DFT results

formula & space group & case & method & remark & result & experimental value \\
\hline
Ti2HfO5 & Cm & +2.4% biaxial strain in the (001) plane & DFT (r2SCAN) & - & calculated VBM–CBM gap 0.00 eV & - \\
ordered Ga₀.₂Al₀.₈P & No. 8 & ε_biax = +2% in the (001) plane & PBE0@PBE & - & calculated VBM–CBM gap 2.68 eV & - \\
InGaAsSb & R3m & - & DFT (r2SCAN) & - & calculated VBM–CBM gap 0.19 eV & - \\
ordered Cd₀.₅Zn₀.₅O & No. 115 & - & PBEsol0 & - & calculated VBM–CBM gap 2.04 eV & - \\
CoNiGeSi & No. 11 & - & DFT (r2SCAN) & - & electronic DOS in a window of about ±0.2 eV centered on the Fermi energy 0.348 states/eV per atom & - \\
SnO2 & - & sheet & rSCAN & - & harmonic mean of the directional hole effective masses 3.561 m0 & - \\
Ag₃Ni₃Sn₂ & No. 99 & - & DFT (r2SCAN) & doubtful: it includes the strain energy of another functional's geometry & formation energy from the elements 0.05 eV/atom & - \\
HgB₂TiO₆ & No. 148 & ε_biax = -0.75% in the (0001) plane & MACE-MPA-0 (machine-learned potential) & - & strain energy 1.044 meV/atom; mean in-plane stress (negative in compression) -2.050 GPa & - \\
wurtzite MgO & P63mc & - & DFT (PBE) & - & formation energy from the elements -2.66 eV/atom & MgO (Fm-3m): formation enthalpy = -601.6 kJ/mol (298 K, microcrystal) \\
Zn2NCl & P3m1 & - & PET-MAD-S 1.6+D3(BJ) (machine-learned potential) & - & cell volume per atom 16.1 Å^3/atom & - \\
TiVO4 & Cmmm & +4.5% uniaxial strain along [001], other dimensions held & DFT (PBE) & - & calculated VBM–CBM gap 0.00 eV & - \\
cubic perovskite SrCoO3 & Pm-3m & -2% biaxial strain in the (001) plane & MACE-MPA-0 (machine-learned potential) & - & cell volume per atom 11.6 Å^3/atom & unstrained SrCoO3 (Pm-3m): volume = 11.23 Å³/atom (diffraction) \\
rocksalt lithium chloride & No. 225 & ε_biax = +2% in the (001) plane & GW (G0W0@PBE) & - & calculated direct band gap 8.949 eV & unstrained LiCl (NaCl structure, Fm-3m): band gap = 9.3 eV \\
β-silicon nitride & - & initialized in the P63/m phase & DFT (PBE) & - & formation energy from the elements -1.10 eV/atom & formation enthalpy = -828 kJ/mol (powder, 298.15 K, fluorine combustion calorimetry) \\
Ga2SbPSe6 & - & sheet & DFT (PBE) & doubtful & electron affinity χ 4.43 eV & - \\
CaMgF₄ & No. 123 & - & GW (G0W0@PBE) & - & calculated VBM–CBM gap 9.96 eV & - \\